Calculations on Sc<sub>5</sub>In<sub>2</sub>N<sub>7</sub> (space group No. 139) (+0.75% uniaxial strain along [001]) with PET-OMat-S (machine-learned potential) yield a cell volume per atom of 12.0 A^3/atom.
With PBE, we obtain for HScO<sub>2</sub> (space group No. 62) (on the lattice of HFeO2) a mean nearest-neighbor separation of 1.391 Å and a Sc-site bond length averaged over the 6 nearest neighbours of 2.069 Å.
With PBE, we obtain for TiV<sub>4</sub>Si<sub>3</sub> (space group No. 140) (-3% biaxial strain in the (001) plane) a lattice strain perpendicular to the (001) planes of 2.635 %.
Calculations on an isolated sheet of BiSbGa<sub>2</sub>Te<sub>6</sub> (+6% biaxial strain in its plane) with PBE yield a mean nearest-neighbor separation of 2.753 Å, a thickness d from the bottommost to the topmost atom of 8.446 Å, a shortest Bi–neighbor distance in the first coordination shell of 3.028 Å and a d<sub>max</sub> from Bi to its first coordination shell of 3.377 Å.
With PBEsol, we obtain for paraelectric LiNbO<sub>3</sub> (-1.5% biaxial strain in the (0001) plane) a cell volume per atom of 10.4 A^3/atom. In experiments on unstrained LiNbO3 (R-3c), the volume is 10.29 Å³/atom (diffraction).
With r2SCAN, we obtain for LiBiTeO6 (space group Imma) a unit cell dimension a of 7.282 Å, a cell length b of 7.338 Å, a c-axis length of 10.39 Å, a calculated density of 5.260 g/cc and a mean nearest-neighbor separation of 2.007 Å.
Calculations on Cu (space group Fm-3m) with r2SCAN yield a cell volume per atom of 11.5 A^3/atom. Experimentally, it has a volume of 11.60 Å³/atom (diffraction).
Calculations on HfTi<sub>4</sub>Se<sub>10</sub> (space group No. 164) (at 6 GPa) with PBE+D3(BJ) yield a ΔV/V<sub>0</sub> of -9.798 %.
With r2SCAN, we obtain for AlBN2 (space group Pmc21) a cell volume per atom of 8.1 A^3/atom.
Calculations on NiAs-type NiBi (space group P63/mmc) (+1.6% biaxial strain in the (11-20) plane) with PBEsol yield a lattice strain perpendicular to the (11-20) planes of -1.739 %.
With LDA, we obtain for an isolated sheet of MoSe<sub>2</sub> (+1% biaxial strain in its plane) a min. optical phonon freq. at Γ (imag. as negative) of 169.7 cm⁻¹.
Calculations on TaMoIr<sub>3</sub>Co<sub>3</sub> (space group No. 38) (+1.5% biaxial strain in the (010) plane) with MACE-MPA-0 (machine-learned potential) yield a strain energy of 9.559 meV per atom and an average of the two in-plane principal stresses (tension taken as positive) of 7.384 GPa.
Calculations on Li<sub>2</sub>BiSbO<sub>6</sub> (space group No. 146) (+1.6% biaxial strain in the (0001) plane) with LDA yield a calculated bandgap energy of 1.39 eV.
With PBE+D3(BJ), we obtain for ScSbTe<sub>3</sub> (space group No. 12) a formation energy per atom of -0.60 eV atom⁻¹.
Calculations on BaSrTi<sub>2</sub>O<sub>6</sub> (space group No. 38) with PBEsol yield a unit cell dimension a of 3.924 Å, a cell length b of 7.857 Å, a c-axis length of 7.942 Å, a calculated density of 5.652 g/cc and a mean nearest-neighbor separation of 2.081 Å.
With PBE, we obtain for LiMgPdAu (space group No. 216) a formation energy per atom of -0.53 eV atom⁻¹.
With LAK, we obtain for rock-salt PbSe (space group No. 225) a calculated bandgap energy of 1.00 eV. In experiments on PbSe (Fm-3m), the band gap is 0.18 eV (rocksalt, 82 K, optical absorption).
Calculations on RuIr (space group No. 187) (-3.6% biaxial strain in the (0001) plane, other dimensions held) with PBEsol yield a N(E) within ~0.2 eV of E<sub>F</sub> of 0.871 states/eV per atom, an average electron speed at the Fermi level of 5.789 10⁵ m/s, a strain energy of 109.0 meV per atom and an average of the two in-plane principal stresses (tension taken as positive) of -39.77 GPa.
With PET-OMat-S (machine-learned potential), we obtain for Al<sub>2</sub>PSb (space group No. 160) a cell volume per atom of 25.3 A^3/atom.
Calculations on fluorite-type LuH2 (space group Fm-3m) (-0.75% biaxial strain in the (110) plane) with r2SCAN yield a cell volume per atom of 10.3 A^3/atom. When unstrained LuH2 (Fm-3m) is measured, the volume is 10.62 Å³/atom (diffraction).
With PBE+D3(BJ), we obtain for CuBr<sub>2</sub> (space group No. 123) an average electron speed at the Fermi level of 4.649 10⁵ m/s, a C<sub>11</sub> of 116.1 GPa, a C<sub>12</sub> of 39.73 GPa, a C<sub>13</sub> of -1.14 GPa, a C<sub>33</sub> of 18.76 GPa and a C<sub>44</sub> of -2.50 GPa.
With PET-MAD-S 1.6 (machine-learned potential), we obtain for InGaN<sub>2</sub> (space group No. 156) a formation energy per atom of -0.32 eV atom⁻¹.
With MACE-MPA-0 (machine-learned potential), we obtain for Zn<sub>2</sub>SiMoO<sub>7</sub> (space group No. 8) a cell volume per atom of 12.7 A^3/atom.
With PBEsol, we obtain for hexagonal diamond Si (+0.5% uniaxial strain along [1-100]) (remark: without LO-TO splitting) a highest-frequency Γ mode without LO–TO splitting of 502 cm⁻¹. Experimentally, unstrained Si (4-layer polytype, P63/mmc) has a highest zone-centre phonon of 516 cm⁻¹ (powder, Raman at room temperature).